First-principles data

Calculations on Cd2Zn3S2Se3 [Imm2] with hybrid DFT (HSE06) yield a theoretical bandgap energy of 2.00 eV.

Calculations on Sc2PBi [P63/mmc] with HISS yield a bulk modulus B of 85 GPa.

Calculations on MgAg2SnS4 [I-4] with LAK (remark: doubtful: it includes the strain energy of another functional's geometry) yield a heat of formation of -0.77 eV atom⁻¹.

Calculations on Ca2Rh3Ni2B4 [Fmmm] with SevenNet-0 (machine-learned potential) yield a volume of 13.2 Å³/atom.

Calculations on ZrAgZn2 [Fm-3m] with DFT (PBEsol) yield a Debye temperature ΘD from the average sound velocity of 306.3 K.

Calculations on LiLa2NbO6 [P21/c] (-0.5% isotropic strain within the (001) plane) with DFT (PBEsol) yield a strain energy Es of 0.328 meV atom⁻¹ and an average of the two in-plane principal stresses (tension taken as positive) of -0.839 GPa.

With DFT-LDA, we obtain for NaBC [P63/mmc] (-1.5% isotropic strain within the (0001) plane) a volume of 8.8 Å³/atom.

With DFT (PBEsol), we obtain for CaNi2Al [R-3m] a volume of 17.7 Å³/atom.

Calculations on Mg2FeH6 [Fm-3m] (under 10 GPa) with DFT (PBEsol) (remark: without LO-TO splitting) yield a maximum zone-center phonon frequency (no LO-TO splitting) of 1996 cm^-1. As measured, Mg2FeH6 (Fm-3m) at ambient pressure has a highest zone-centre phonon of 1873 cm⁻¹ (Raman and inelastic neutron scattering).

With HISS+SOC, we obtain for Sc2HfInC [P4/mmm] a volume of 18.3 Å³/atom.

With hybrid DFT (HSE06), we obtain for Ba3SrO8 [Imm2] a Debye temperature ΘD from the average sound velocity of 228.7 K.

With BEEF-vdW, we obtain for SrMgPtGe2 [I-4m2] (+1.5% isotropic strain within the (001) plane) a DOS within ~0.2 eV of EF of 0.373 states/eV per atom, a strain energy Es of 3.017 meV atom⁻¹ and an average of the two in-plane principal stresses (tension taken as positive) of 1.490 GPa.

Calculations on TaWSe2Te2 [P3m1] (+1% biaxial strain in the (0001) plane) with N12-SX yield a theoretical bandgap energy of 0.00 eV.

With DFT-LDA, we obtain for CuAl2Se3I [Cm] a volume of 24.1 Å³/atom.

With hybrid DFT (HSE06), we obtain for MoMnFeAl [P4mm] (+1.2% isotropic strain within the (100) plane) (remark: without LO-TO splitting) a maximum zone-center phonon frequency (no LO-TO splitting) of 380 cm^-1.

With DFT-LDA, we obtain for VAg2 [P6/mmm] (remark: not the ground state; doubtful) a volume of 15.0 Å³/atom.

Calculations on NbInO2 [R-3m] with PBEsol+SOC yield a DOS within ~0.2 eV of EF of 0.503 states/eV per atom.

With hybrid DFT (HSE06), we obtain for La2CoRh2Ni [C2/m] a lowest optical phonon frequency at Γ (imaginary shown as negative) of 86.72 cm^-1.

Calculations on MgScPtAu [F-43m] (with the lattice vectors of MgScPtCu) with DFT (PBEsol) (remark: without LO-TO splitting) yield a maximum zone-center phonon frequency (no LO-TO splitting) of 303 cm^-1.

With DFT (r2SCAN), we obtain for Na3GaI4 [I4/mmm] a heat of formation of -1.30 eV atom⁻¹.

Calculations on Y2AsBi [P4/nmm] with PET-MAD-S 1.6 (machine-learned potential) yield a volume of 32.2 Å³/atom.

Calculations on Pb2Zn4S5Se [R3m] with vdW-DF-cx yield an average electron effective mass of 0.72 mₑ.

Calculations on Sr6Bi3I2Br [C2/m] with HISS yield a harmonic mean of the directional hole effective masses of 0.429 mₑ, a shear modulus (VRH average) of 12.68 GPa, an E_VRH of 31.97 GPa, a highest phonon frequency at q = 0 for the cell used in the calculation of 135.3 cm^-1, an enthalpy of mixing ΔH_mix from the R-3m end members Sr2BiI and Sr2BiBr of 3.949 meV atom⁻¹ and a Poisson's ratio (Hill) of 0.260.

With DFT-LDA, we obtain for Sr2SiN2F2 [P-3m1] (remark: doubtful) a harmonic mean of the directional hole effective masses of 3.785 mₑ.

With PET-MAD-S 1.6 (machine-learned potential), we obtain for ScPdIn2 [P4/mmm] a shear modulus (VRH average) of 34.42 GPa, an E_VRH of 90.53 GPa, a single-crystal elastic constant C11 of 109.7 GPa, a single-crystal elastic constant C12 of 58.32 GPa, a single-crystal elastic constant C13 of 71.95 GPa and a single-crystal elastic constant C33 of 113.4 GPa.

Calculations on TaW3CN3 [P3m1] with DFT (r2SCAN) yield a DOS within ~0.2 eV of EF of 0.704 states/eV per atom.

Calculations on BaZrAs2O8 [C2/m] with DFT (PBEsol) yield a bulk modulus B of 49 GPa.

Calculations on HfSn2O6 [P-31m] with DFT (r2SCAN) (remark: without LO-TO splitting) yield a maximum zone-center phonon frequency (no LO-TO splitting) of 725 cm^-1.

With hybrid DFT (HSE06), we obtain for InGaZnO4 [R3m] a theoretical minimum vertical band gap of 3.012 eV. Measurements on InGaZnO4 (R-3m) find a band gap of 3.27 eV (powder, optical gap).

With optB88-vdW, we obtain for In2B2O4SeS [Cm] a volume of 17.9 Å³/atom.

Calculations on BeHgGeS4 [I-4] with mBJ yield an average electron effective mass of 0.26 mₑ.

With r2SCAN+rVV10, we obtain for GeZr3C3Sn [Pmm2] a DOS within ~0.2 eV of EF of 0.439 states/eV per atom.